First-principles data

compound & space group & method & remark & formation energy [eV/atom] & observed \\
\hline
MgLuScIn & F-43m & PET-OMAD-S (machine-learned potential) & - & -0.3 & - \\
Hf4InB2P & P-6m2 & r2SCAN+D3(BJ)+SOC & - & -0.8 & - \\
InHAt2 & P63/mmc & HSE06+D3(BJ) & doubtful: it includes the strain energy of another functional's geometry & 0.0 & - \\
HgNa2GeSe4 & I-42m & optB88-vdW & doubtful: it includes the strain energy of another functional's geometry & -0.6 & - \\
Sb2ZrO5 & Cmc21 & SevenNet-0 (machine-learned potential) & - & -2.0 & - \\
Ni2RuGe4 & R-3m & r2SCAN & - & -0.1 & - \\
ZnIrBa2O6 & Fm-3m & r2SCAN & not the ground state & -2.0 & - \\
Ge5Si3 & R3m & LDA & doubtful: it includes the strain energy of another functional's geometry & 0.0 & - \\
SrTaIr & P4/nmm & MS-B86bl & - & -0.3 & - \\
ZnTa2O6 (zinc tantalate) & Imm2 & r2SCAN & - & -2.7 & - \\
In4P3As & R-3m & r2SCAN & - & -0.1 & - \\
InNa5O4 & P2/m & SevenNet-l3i5 (machine-learned potential) & - & -1.3 & - \\
SnAlHf4C2 & P-6m2 & SCAN+rVV10 & doubtful: it includes the strain energy of another functional's geometry & -0.8 & - \\
InCdPTe & R3m & HSE06 & doubtful: it includes the strain energy of another functional's geometry & -0.4 & - \\
BaSrNH & R3m & PET-OMAD-S (machine-learned potential) & - & -0.6 & - \\
LiAlO2 (lithium aluminium oxide) & I-42d & r2SCAN+D3(BJ) & - & -3.0 & LiAlO2 (P41212): formation enthalpy -1190 kJ/mol (298 K, Kubaschewski's thermochemical tables) \\